1. orthorhombic NiGe (Pnma): DFT (PBE) (remark: doubtful: it includes the strain energy of another functional's geometry) ΔEf -0.24 eV atom⁻¹
2. MgGeAsP (I2_12_12_1): LAK (remark: doubtful) CBM effective mass 0.18 m_e
3. strontium calcium osmium hydride (SrCaOsH6) (F-43m), (110) surface plane, 7.8 Å thick film: DFT (PBEsol) VBM depth below vacuum 4.05 eV
4. Cu (Fm-3m), (111) surface, 10.3 Å film: DFT (PBEsol) E_vac − EF 4.92 eV [expt.: work function = 4.94 eV (single crystal, (111) face, clean surface)]
5. GaPO4 (I-4), (100) surface plane, 9.9 Å thick film: DFT (PBEsol) VBM depth below vacuum 8.52 eV
6. wurtzite GaAs (P6_3mc), (10-10) surface plane, 6.9 Å thick film: DFT (r2SCAN) theoretical lowest direct band-gap energy E_dir 1.523 eV [expt.: bulk GaAs (sphalerite, F-43m): band gap = 1.43 eV (at Γ)]
7. NbSiC2 (P3m1), N substituting for C (next to 3 Nb and 1 Si), 25% N: WC density of states N(E) averaged over approximately EF ± 0.4 eV 0.389 states/eV per atom
8. ordered Hf0.5Ti0.5O2 (C2): DFT (PBE) ΔEf -3.30 eV atom⁻¹ [expt.: HfTiO4 (orthorhombic alpha-PbO2 type, disordered, Pbcn): formation enthalpy = -2034 kJ/mol (powder, 298 K, oxide-melt solution calorimetry with tabulated oxide enthalpies)]